We ran DFT-r2SCAN on the (102) surface of AgCuSe2 (space group P42/ncm) and found that its ionization energy is 4.79 eV.

When rhombohedral HoSbTe3 (space group R3m, No. 160) is calculated with DFT-HSE06 (remark: 4f levels left out), the calculated E_g is 1.10 eV.

We ran DFT-r2SCAN on monoclinic Sr3TlN (space group C2/m, No. 12) and found that its shear modulus of elasticity is 11 GPa and its E-modulus is 29 GPa.

We ran DFT-r2SCAN on monoclinic NaMgBO3(0 1 1) (space group C2/c, No. 15) and found that its surface energy per unit area is 0.92 J/m².

When tetragonal Ti3WC4 (space group I4/mmm, No. 139) is calculated with DFT-r2SCAN, the net magnetization is 0.00 Bohr magnetons per atom.

When the neutral V_N defect in monoclinic HfZr2N2 (space group C2/m, No. 12) (N-rich growth conditions) is calculated with DFT-r2SCAN, the defect formation enthalpy ΔH_f is 4.04 eV.

When Sc7In8HfSe16 (space group C2/m) is calculated with HSEsol, the ΔE_f is -1.29 eV/atom.

When rhombohedral TaBSe (space group R-3m, No. 166) is calculated with rev-vdW-DF2, the ΔE_f is -0.80 eV/atom.

When the (110) surface of Zr4Co3Ni (space group Im-3m) (slab: large) is calculated with DFT-r2SCAN, the DFT-r2SCAN adsorption energy of atomic fluorine is -2.572 eV.

We ran DFT-r2SCAN on C54 titanium disilicide and found that its weighted surface energy γ̄ (Wulff shape) is 1.754 J/m², its dominant facet family's share of the equilibrium crystal shape (ECS) area is 57 %, its flatness of the Wulff polyhedron is 1.16, its Wulff shape elongation is 1.08, its sphericity of the equilibrium crystal shape is 0.94 and its nanoparticle formation energy (size 5 nm) is -0.330 eV/atom.

When KGeON (space group Pca21) is calculated with DFT-r2SCAN, the net magnetization is 0.00 Bohr magnetons per atom.

We ran the study of adsorption in HSE06+D4 (starting from r2SCAN+rVV10's structures) on orthorhombic InAsS3(0 1 0) (space group Cmc21, No. 36) and found that its ΔE_ads of H (HSE06-D4) is 0.88 eV.

We ran DFT-HSE06 on hexagonal Zn2Sn3O8 (space group P63mc, No. 186) and found that its calculated lowest direct bandgap is 3.31 eV and its calculated band gap with SOC is 3.24 eV.

We ran r2SCANh on tetragonal CaMg8Hg7Zn16S32 (space group P-42m, No. 111) and found that its volume is 21.9 Å³/atom.

We ran DFT-r2SCAN on TiWRe2 (space group Fm-3m) and found that its ΔE_f is -0.40 eV/atom.

When the O_i defect in monoclinic Cu2In2TeS3 (space group C2, No. 5) is calculated with r2SCAN, against HSE06's band edges, the acceptor transition level relative to the valence band maximum is 0.36 eV and the depth of the deepest CTL from the closest band edge is 0.36 eV.

We ran DFT-r2SCAN on monoclinic HfIr(1 0 -1) (space group P21/m, No. 11) and found that its WF is 3.84 eV.

When β-lead monoxide (space group Pbcm, No. 57) is calculated with DFT-HSE06, the calculated lowest direct bandgap is 3.26 eV and the calculated band gap with SOC is 2.85 eV. As measured, it has a band gap of 2.7 eV (at an unstated temperature). As measured, PbO (P4/nmm) has a smallest direct gap of 2.84 eV (300 K, optical absorption).

When monoclinic TaVC(1 0 1) (space group P21/m, No. 11) is calculated with DFT-r2SCAN, the surface energy per unit area is 2.79 J/m².

We ran G₀W₀@r2SCAN on Mg3NF3 (space group Pm-3m) and found that its calculated E_g,dir − E_g (G0W0, no excitonic effects) is 0.00 eV.

When hexagonal ScInS2 (space group P63/mmc, No. 194) is calculated with DFT-r2SCAN, the calculated E_g is 0.67 eV.

When cubic DyPtBi (space group F-43m, No. 216) is calculated with revTPSS, the volume is 24.5 Å³/atom.

When wurtzite-stannite Li2CdGeS4 is calculated with HSE06+D3, the calculated E_g is 3.63 eV. When it is measured, the optical gap is 3.15 eV (powder, direct, diffuse reflectance).

We ran a hydrogen-like model (on r2SCAN+rVV10's band mass) on the Br_Se defect in rhombohedral Mg4Se3S (space group R3m, No. 160) (remark: a hydrogen-like estimate) and found that its depth of the deepest CTL from the closest band edge (HSE06 hybrid functional) is 0.07 eV and its dopant donor ionisation energy from the conduction-band edge calculated with HSE06 is 0.07 eV.

When orthorhombic WIr2(1 1 0) (space group Immm, No. 71) is calculated with DFT-r2SCAN, the WF is 5.20 eV.

We ran DFT-r2SCAN on monoclinic Zn3Al2S6(2 0 -1) (space group C2, No. 5) and found that its ionization energy is 6.03 eV.

When Sr2GeSe4 (space group Ama2) is calculated with DFT-HSE06, the calculated lowest direct bandgap is 2.70 eV and the calculated band gap with SOC is 2.58 eV. As measured, it has a band gap of 2.0 eV (optical).

When orthorhombic La4Ga6O15 (space group Ima2, No. 46) is calculated with DFT-HSE06, the calculated E_g is 4.73 eV.

When tetragonal NbPd6Cd(1 1 2) (space group P4/mmm, No. 123) is calculated with DFT-r2SCAN, the WF is 4.77 eV.

We ran r2SCAN+rVV10, against HSE06's band edges on the H_i defect in zhangpeishanite (barium chloride fluoride) and found that its depth of the deepest CTL from the closest band edge is 2.49 eV, its depth of the donor charge transition level from the CBM is 2.49 eV, its acceptor transition level relative to the valence band maximum is 4.33 eV and its formation energy of interstitial H⁺ with the Fermi level at the valence band maximum is -1.43 eV.

When tetragonal Pb2LuTaO6 (lead lutetium tantalate) (space group I4/m, No. 87) is calculated with DFT-HSE06, the calculated E_g is 3.12 eV.

When the (010) surface of Y2AuS (space group Cmcm) is calculated with DFT-r2SCAN, the surface energy per unit area is 0.75 J/m².